Simulation summary

Cr₄Sb₃AsO₁₆ [Pmm2] by r2SCAN+U -> volume per atom 10.5 A^3/atom
CuTiSbTe₂ [P-3m1] by r2SCAN+D4 -> formation energy per atom -0.39 eV per atom
Sr3SbO [Pm-3m] by DFT (PBE) -> formation energy per atom -1.52 eV per atom
Li₂PdF₆ [C2/m] by r2SCAN+rVV10 -> volumetric mass density 3.92 g/cm^3, E_coh 3.71 eV per atom [experiment: Li2PdF6 (Na2SnF6 type, P42/mnm): density 4 g/cm³ (pycnometry)]
ScSCl [F-43m], spin polarization neglected by r2SCAN+rVV10 -> volumetric mass density 2.60 g/cm^3, E_coh 5.15 eV per atom
palladium dibromide [R-3m] by hybrid DFT (HSE06) -> calculated smallest direct gap 1.93 eV
Rb₂Sc₂SnSe₅ [P2₁/m], compare: mixture by RPBE -> DFT-RPBE band gap energy E_g 1.28 eV
BaZnSi [P4/nmm] by DFT (r2SCAN) -> volumetric mass density 4.97 g/cm^3, energy relative to competing phases 57 meV/atom, E_coh 3.14 eV per atom, electronic density of states at the Fermi level N(E_F) 0.12 per eV per atom
Na₂CoO₃ [Cmc2₁] by hybrid DFT (HSE06) -> calculated electronic band gap 3.01 eV
KAgPdF₄ [Pmmm], spin polarization neglected by DFT (r2SCAN) -> calculated electronic band gap 1.41 eV
Bi2HgTe4 [P-3m1] by r2SCAN+rVV10 -> volume per atom 34.1 A^3/atom
LiTlO₂ [P2/m] by DFT (r2SCAN) -> magnetic moment per atom 0.00 μB per atom
GdNi12B6 [R-3m] by DFT (r2SCAN) -> volumetric mass density 8.18 g/cm^3, energy relative to competing phases -47 meV/atom, E_coh 5.50 eV per atom, electronic density of states at the Fermi level N(E_F) 0.47 per eV per atom
Ce₂UO₆ [Immm] by r2SCAN+U -> volumetric mass density 8.35 g/cm^3, electronic density of states at the Fermi level N(E_F) 0.69 per eV per atom
Hf₂GeN₄ [Fd-3m] by DFT (r2SCAN) -> formation energy per atom -1.18 eV per atom
Ca₂Ni₁₂As₇ [P-6] by DFT (r2SCAN) -> magnetic moment per atom 0.00 μB per atom
CuNi2Sb2O6(OH)4 [P21/c] by DFT (r2SCAN) -> volumetric mass density 5.77 g/cm^3, energy relative to competing phases 23 meV/atom, E_coh 4.18 eV per atom
GdTa₂BeB₅ [P6₃/mmc] by DFT (r2SCAN) -> volumetric mass density 10.45 g/cm^3, energy relative to competing phases 11 meV/atom, E_coh 6.81 eV per atom, electronic density of states at the Fermi level N(E_F) 0.12 per eV per atom
BePO₂F₃ [I2₁2₁2₁] by DFT (r2SCAN) -> volumetric mass density 1.87 g/cm^3, energy relative to competing phases -26 meV/atom, E_coh 5.12 eV per atom
Ba2Ir2Pt2B [Imm2] by DFT (r2SCAN) -> volume per atom 20.6 A^3/atom
dimagnesium stannide [P-62m] by DFT (PBE) -> formation energy per atom -0.12 eV per atom [experiment: Mg2Sn (Fm-3m): formation enthalpy -80.4 kJ/mol (298 K, derived from thermodynamic data)]
VCrH₃ [Cm] by DFT (r2SCAN) -> calculated electronic band gap 0.00 eV
SrAcCuSe3 [Cmcm] by hybrid DFT (HSE06) -> volume per atom 28.1 A^3/atom
YFe2GeSi [I4mm], double counting: fixed, kelvin: 600 by PBEsol+DMFT at 600 K with a fixed double counting -> magnetic-ion contribution to the states at the poorer edge of the DMFT gap (0 if there is no gap or a wide band sets it) 0.0 %
LiAl₂RuO₆ [R3] by DFT (r2SCAN) -> bulk modulus K 191 GPa
molybdenum(VI) nitride trichloride [P4₂nm] by rev-vdW-DF2 -> formation energy per atom -0.77 eV per atom
Gd₂OsH₆ [Fm-3m] by DFT (r2SCAN) -> calculated electronic band gap 0.00 eV
LuBiO₃ [P3m1] by hybrid DFT (HSE06) -> calculated smallest direct gap 3.20 eV
MnPt [Pm-3m] by DFT (r2SCAN) -> formation energy per atom -0.59 eV per atom
P4S5 [P21] by hybrid DFT (HSE06) -> calculated smallest direct gap 3.29 eV
AlTiTaO₆ [P4₂nm] by r2SCAN+U -> magnetic moment per atom 0.00 μB per atom
cubic CaZrF6 [Fm-3m] by DFT (r2SCAN) -> bulk modulus K 61 GPa [experiment: bulk modulus 37 GPa (300 K)]